Simulation summary

* Mg$_4$ReGa (F$\bar{4}$3m): AM05 volume 17.9 Å³/atom
* WMoTe$_4$, two-dimensional (2D) nanosheet: SCAN ionization potential 4.87 eV
* YSc$_2$InN$_4$ (I4/mmm): GGA-PBEsol elastic constant C33 339.7 GPa, elastic constant C44 126.2 GPa, Poisson's ratio (Hill average) 0.235, longitudinal speed of sound in a polycrystal 7.751 km/s, transverse speed of sound in a polycrystal 4.561 km/s, elastic Debye temperature 650.5 K
* IrPt$_3$GeSi$_3$ (Pm): GGA-PBE (remark: doubtful: it includes the strain energy of another functional's geometry) formation energy -0.60 eV/atom
* CdZnSSe (P3m1): Stillinger-Weber (force field) (remark: without LO-TO splitting) highest zone-center phonon 425 cm-1
* Ga3Al4P7 (R3m), R3m order with 29% unlike pairs: GGA-PBEsol volume 20.3 Å³/atom
* Ba$_3$PBi (P$\bar{6}$m2): PBE+D3(BJ) computed band gap 0.21 eV
* Pb2RuSnO6 (P4/mmm): GGA-PBEsol density of states within about 0.2 eV of the Fermi level 0.378 states/eV per atom
* tungsten digermanide (I4/mmm), at 4.5 GPa: r²SCAN lowest optical phonon at the zone centre (negative if imaginary) 176.3 cm⁻¹
* NaLiNb2O6 (R3): GGA-PBE lowest optical phonon at the zone centre (negative if imaginary) 123.8 cm⁻¹
* tin(IV) sulfide, two-dimensional (2D) nanosheet: GGA-PBEsol ionization potential 6.75 eV
* Li7SbO6 (R3): GGA-PBEsol volume 9.3 Å³/atom [measured: volume = 9.05 Å³/atom (diffraction)]
* CoB (Cmcm): GGA-PBE density of states within about 0.2 eV of the Fermi level 0.350 states/eV per atom, mean Fermi velocity 3.206 10⁵ m/s
* Mg$_4$SiGe (R$\bar{3}$m), -0.8% biaxial strain in the (0001) plane: GGA-PBE volume 21.4 Å³/atom
* Ti$_2$Nb$_3$N$_5$ (P$\bar{6}$m2): GGA-PBEsol (remark: doubtful: it includes the strain energy of another functional's geometry) formation energy -1.44 eV/atom
* RuIrCu$_4$Al$_6$ (P2/m): GGA-PBEsol formation energy -0.27 eV/atom